First-principles data

Task: estimate the r2SCAN meta-GGA result for indium pyrosilicate (space group P2<sub>1</sub>/c).
Answer: computed smallest valence-to-conduction band gap at the same k-point 3.603 eV

Task: estimate the TM result for InAl5AsSb5 (space group P3m1).
Answer: computed smallest valence-to-conduction band gap at the same k-point 0.762 eV

Task: estimate the WC result for NaLaTe<sub>2</sub> (space group R3m).
Answer: computed smallest valence-to-conduction band gap at the same k-point 1.882 eV

Q: What does TASK give for FrAu<sub>2</sub>CuSe<sub>2</sub> (space group C2/m) (+1% uniaxial strain parallel to [010])?
A: The computed smallest valence-to-conduction band gap at the same k-point is 2.442 eV.

Q: What does DFT (PBEsol) give for Ba<sub>2</sub>SrPbPt<sub>2</sub>O<sub>6</sub> (space group Cm) (under biaxial strain of +0.8% in the (010) plane)?
A: The computed smallest valence-to-conduction band gap at the same k-point is 0.885 eV.

Q: What does rSCAN give for caesium hexafluoroantimonate (space group Fm-3m)?
A: The computed smallest valence-to-conduction band gap at the same k-point is 6.706 eV.

Task: estimate the TASK result for Ge3SeTe2 (space group P3m1) (+2.4% biaxial strain in the (0001) plane, other dimensions held).
Answer: computed smallest valence-to-conduction band gap at the same k-point 1.090 eV

Task: estimate the TASK result for AgAuBr2Cl2 (space group P-1) (-4.5% biaxial strain in the (001) plane).
Answer: computed smallest valence-to-conduction band gap at the same k-point 0.613 eV

Task: estimate the DFT (PBEsol) result for barium zinc oxide (space group Cmcm) (+3% (010) biaxial strain, out-of-plane dimension fixed).
Answer: computed smallest valence-to-conduction band gap at the same k-point 2.023 eV

Task: estimate the r2SCAN meta-GGA result for BaCaZnBi<sub>2</sub> (space group Cmc2<sub>1</sub>) (under biaxial strain of +1.5% in the (001) plane).
Answer: computed smallest valence-to-conduction band gap at the same k-point 0.415 eV

Q: What does DD-r2SCANH+SOC give for Pb<sub>3</sub>Bi<sub>2</sub>S<sub>6</sub> (space group R-3m)?
A: The computed smallest valence-to-conduction band gap at the same k-point is 0.674 eV.

Q: What does HISS give for Sr<sub>2</sub>CaMoO<sub>6</sub> (space group C2/m)?
A: The computed smallest valence-to-conduction band gap at the same k-point is 4.511 eV, the arithmetic mean of the Voigt and Reuss shear moduli is 55.59 GPa, the Hill Young's modulus E<sub>H</sub> is 146.0 GPa, the ν (Hill average) is 0.314, the longitudinal sound velocity v<sub>l</sub> (polycrystalline) is 6.415 km/s and the polycrystalline shear wave velocity is 3.343 km/s.
When Sr2CaMoO6 (P21/c) is measured, the band gap is 2.7 eV (powder, diffuse reflectance).

Task: estimate the HSE06 hybrid DFT result for BSi2P (space group I-42d) (+1.2% uniaxial strain along [100]).
Answer: computed smallest valence-to-conduction band gap at the same k-point 0.966 eV

Task: estimate the r2SCAN meta-GGA result for YNbS<sub>4</sub> (space group I4<sub>1</sub>/a).
Answer: computed smallest valence-to-conduction band gap at the same k-point 1.147 eV

Task: estimate the HSE06 hybrid DFT result for SnGe<sub>5</sub> (space group P3m1) (at 6 gigapascals) (remark: doubtful).
Answer: computed smallest valence-to-conduction band gap at the same k-point 0.307 eV

Q: What does DSH+SOC give for Li<sub>4</sub>Cl<sub>3</sub>Br (space group Pm-3m) (under biaxial strain of -1.2% in the (001) plane)?
A: The computed smallest valence-to-conduction band gap at the same k-point is 8.962 eV.

Task: estimate the HSEsol result for GeSiO<sub>4</sub> (space group Cmmm) (under biaxial strain of -3% in the (001) plane).
Answer: computed smallest valence-to-conduction band gap at the same k-point 5.691 eV

Task: estimate the HISS result for Pb2TeBr2 (space group R-3m).
Answer: computed smallest valence-to-conduction band gap at the same k-point 2.400 eV

Task: estimate the HSE06 hybrid DFT result for RbMg4Sb3 (space group P4/mmm) (at 4 GPa).
Answer: computed smallest valence-to-conduction band gap at the same k-point 1.196 eV

Q: What does rMS-RPBEl give for potassium hexafluorobromate(V) (space group R-3) (remark: doubtful)?
A: The computed smallest valence-to-conduction band gap at the same k-point is 4.016 eV.

Q: What does r2SCANh+SOC give for TiAs<sub>2</sub>S<sub>6</sub> (space group R3) (+1.5% (0001) biaxial strain, out-of-plane dimension fixed)?
A: The computed smallest valence-to-conduction band gap at the same k-point is 2.269 eV.

Task: estimate the HSE06 hybrid DFT result for Ba<sub>2</sub>ZnH<sub>6</sub> (space group P-3m1) (under biaxial strain of +1.2% in the (0001) plane).
Answer: computed smallest valence-to-conduction band gap at the same k-point 2.586 eV

Task: estimate the optB88-vdW result for Ba<sub>4</sub>N<sub>2</sub>HI (space group R-3m).
Answer: computed smallest valence-to-conduction band gap at the same k-point 1.305 eV

Q: What does HSE06 hybrid DFT give for yttrium vanadate (space group P4/nbm)?
A: The computed smallest valence-to-conduction band gap at the same k-point is 3.731 eV.
Measurements on YVO4 (zircon, I41/amd) find a band gap of 3.8 eV (single crystal, optical absorption and reflectance).